First-principles data

crystal	space group	measured	method	result
iron trigallide	P4₂/mnm	a = 6.267, c = 6.56 Å (tetragonal, powder XRD)	revPBE+D3	lattice constant a 6.197 Å; lattice constant c 6.436 Å
zinc-blende BP	F-43m	a = 4.538 Å (zinc blende, single crystal, 100 K, single-crystal XRD)	revPBE+D3	lattice constant a 4.485 Å
olivine cadmium orthogermanate	-	a = 11.12, b = 6.57, c = 5.19 Å (diffraction, on the paper's own axes)	PBE0	lattice constant a 11.221 Å; lattice constant b 6.599 Å; lattice constant c 5.215 Å
EuZn₂P₂	P3̄m1	a = 4.085, c = 7.002 Å (trigonal anti-La2O3 (CaAl2Si2) type, single crystal, 213 K, single-crystal X-ray diffraction)	AM05	lattice constant a 4.020 Å; lattice constant c 6.719 Å
defect chalcopyrite cadmium indium telluride	-	a = 6.205, c = 12.41 Å (defect chalcopyrite, 298 K)	DFT (PBEsol)	lattice constant a 6.250 Å; lattice constant c 12.371 Å
magnetite (triiron tetraoxide)	-	a = 8.391 Å (magnetite, natural mineral from schist)	rVV10	lattice constant a 8.415 Å
2H-stannic sulfide	P3̄m1	a = 3.65, c = 5.9 Å (1T layered)	HSEsol	lattice constant a 3.634 Å; lattice constant c 6.216 Å
Yb2CdS4	Fd-3m	a = 11.056 Å (X-ray powder diffraction)	revPBE+D3	lattice constant a 11.023 Å
iridium disulphide	Pnma	a = 19.791, b = 3.567, c = 5.624 Å (diffraction, on the paper's own axes)	OFR2	lattice constant a 19.890 Å; lattice constant b 3.575 Å; lattice constant c 5.635 Å
corundum-type dirhodium trioxide	-	a = 5.11, c = 13.82 Å (corundum type)	DFT (PBEsol)	lattice constant a 5.109 Å; lattice constant c 13.820 Å
NaClO3	P213	a = 6.576 Å (single crystal, 298.2 K, X-ray diffraction)	MS2	lattice constant a 6.556 Å
BiMg₂VO₆	Pnma	-	r2SCAN+D3	lattice constant a 12.149 Å; lattice constant b 5.434 Å; lattice constant c 7.881 Å